DFT results

According to GGA-PBEsol, Zn$_{2}$PI in #166 has a density of states within about 0.2 eV of the Fermi level of 0.247 states/eV per atom and a mean Fermi velocity of 5.708 10⁵ m/s.
According to GGA-PBEsol, B2 TiCo has a volume of 12.8 Å³ per atom.
According to rigid-ion Morse (force field), NiCoO$_{2}$ in #10 (-1% biaxial strain in the (010) plane) (remark: doubtful) has an energy relative to the unstrained cell of 2.111 meV/atom and a mean in-plane stress, positive in tension of -3.666 GPa.
According to SevenNet-0 (machine-learned potential), Cu$_{3}$K$_{3}$As$_{2}$ in #166 (+3% biaxial strain in the (0001) plane, other dimensions held) has an energy relative to the unstrained cell of 7.689 meV/atom and a mean in-plane stress, positive in tension of 1.571 GPa.
At the GGA-PBEsol level, PbCdAs$_{2}$ in #39 shows a theoretical band gap of 0.00 eV.
According to rev-vdW-DF2, SnHfS$_{3}$Se in #8 (-2% biaxial strain in the (001) plane) (remark: doubtful) has a density of states within about 0.2 eV of the Fermi level of 0.168 states/eV per atom.
At the AM05 level, InGaO3 in R3c (-1.5% biaxial strain in the (0001) plane) shows a mean electron mass of 0.18 electron masses.
According to GGA-PBEsol, beta-MoGe$_{2}$ in #139 (+0.5% biaxial strain in the (001) plane) has a volume of 15.0 Å³ per atom. When unstrained MoGe2 (Pnma) is measured, the volume is 15.65 Å³/atom (diffraction).
According to WC, Co$_{3}$Fe$_{5}$ in #229 has a net moment of 2.25 μB per atom.
At the PET-OMAD-S (machine-learned potential) level, Pb$_{2}$MgS$_{3}$ in #31 shows a shear modulus (Hill average) of 21.69 GPa, a Young's modulus (Hill average) of 55.31 GPa, a Poisson's ratio (Hill average) of 0.275, a longitudinal speed of sound in a polycrystal of 3.365 km/s, a transverse speed of sound in a polycrystal of 1.874 km/s and an elastic Debye temperature of 215.5 K.
According to GGA-PBE, Si$_{4}$Ge$_{3}$C in #215 (+2% uniaxial strain along [111]) has a lattice constant a of 5.309 Å, a density of 3.800 g/cm³, a mean distance to the nearest neighbour of 2.170 Å, a shortest distance from Si to its first shell of neighbours of 2.034 Å, a longest distance from Si to its first shell of neighbours of 2.062 Å and a mean transverse strain of -0.315 %.
According to LDA, CsCl-type AuCs (remark: without LO-TO splitting) has a top optical phonon of 68 cm⁻¹.
At the SCAN level, Cd$_{3}$Pd$_{3}$Sb$_{2}$ in #6 (+3% biaxial strain in the (010) plane) shows a density of states at the Fermi level of 0.408 states/eV per atom.
At the PET-OMat-S (machine-learned potential) level, AlIn$_{3}$As$_{3}$P in #160 shows an energy of formation of -0.29 eV per atom.
At the GGA-PBE level, ordered W$_{0.75}$Mo$_{0.25}$Si$_{2}$ in #12 (-2.25% uniaxial strain along [100], other dimensions held) shows a density of states within about 0.4 eV of the Fermi level of 0.121 states/eV per atom.
At the r²SCAN level, W shows a density of states within about 0.2 eV of the Fermi level of 0.388 states/eV per atom, a mean Fermi velocity of 8.538 10⁵ m/s, a shear modulus (Hill average) of 159.3 GPa, a Young's modulus (Hill average) of 409.9 GPa, an elastic constant C11 of 547.9 GPa and an elastic constant C12 of 206.1 GPa. Measurements on it find a shear modulus of 161 GPa (polycrystal, 293 K), a Young's modulus of 400 GPa (bcc), a C11 of 501 GPa (cubic, single crystal, 293 K) and a C12 of 198 GPa (bcc, single crystal, 298 K).